First-principles data

half-Heusler TaIrSn / DFT-LDA / atomic volume: 19 Å³ per atom
wurtzite beryllium selenide / r²SCAN+D3(BJ) / atomic volume: 17 Å³ per atom
CsRbLi2I4 in Imm2, No. 44, (100) biaxial strain, ε = -2% / rSCAN / atomic volume: 41 Å³ per atom
InAlPSb in R3m, No. 160 / GGA-PBEsol / atomic volume: 27 Å³ per atom
WSi in P4/nmm / PET-OMAD-S (machine-learned potential) / atomic volume: 14 Å³ per atom
BaMg3Te4 in Pm-3m, No. 221 / GGA-PBEsol / atomic volume: 31 Å³ per atom
B4PAsSb2 in Pmm2, No. 25 / PET-OMat-S (machine-learned potential) / atomic volume: 15 Å³ per atom
LaZnGe in P4/nmm, No. 129 / GGA-PBEsol / atomic volume: 23 Å³ per atom
Pd3AuZn4 in P4/mmm, No. 123 / GGA-PBEsol / atomic volume: 14 Å³ per atom
ScMoSnN in P-3m1, No. 164 / r²SCAN / atomic volume: 16 Å³ per atom
LiCu3SSe in P3m1, No. 156 / HSE / atomic volume: 22 Å³ per atom
PNO2Br6 in C2/m, No. 12 / HSE06+D3(BJ) / atomic volume: 25 Å³ per atom
VNbMo6 in Amm2, No. 38 / PET-OMAD-S (machine-learned potential) / atomic volume: 15 Å³ per atom
beryllium dichloride in I-42d, No. 122 / GGA-PBEsol / atomic volume: 20 Å³ per atom; vs experimental value: BeCl2 (Ibam): volume = 22.58 Å³/atom (diffraction)
InAu2Bi in Pm, No. 6, at 8 GPa / MS1 / atomic volume: 21 Å³ per atom
WZ indium monophosphide, (10-10) biaxial strain, ε = -3% / r²SCAN / atomic volume: 25 Å³ per atom; vs experimental value: unstrained InP (F-43m): volume = 25.27 Å³/atom (diffraction)
Hg4STe3 in P3m1, No. 156 / HSE / atomic volume: 33 Å³ per atom
stannic sulfide in R-3m, No. 166 / HSE06+D3(BJ) / atomic volume: 22 Å³ per atom
NbCo3 in Fmmm, No. 69 / HSE (remark: doubtful) / atomic volume: 13 Å³ per atom
FrNa2AsS4 in I-42m, +1.5% biaxial strain in the (100) plane / SCAN / atomic volume: 29 Å³ per atom
TiAgCu4 in F-43m, No. 216 / PET-MAD-S 1.6 (machine-learned potential) / atomic volume: 13 Å³ per atom
CdHgSe2 in Cm, No. 8 / sX-LDA / atomic volume: 28 Å³ per atom
B1 zirconium(III) nitride, -3% uniaxial strain parallel to [111] / GGA-PBEsol / atomic volume: 12 Å³ per atom; vs experimental value: unstrained ZrN (Fm-3m): volume = 11.99 Å³/atom (diffraction)
HfWSn in I4/mmm, No. 139 / PET-MAD-S 1.6 (machine-learned potential) / atomic volume: 20 Å³ per atom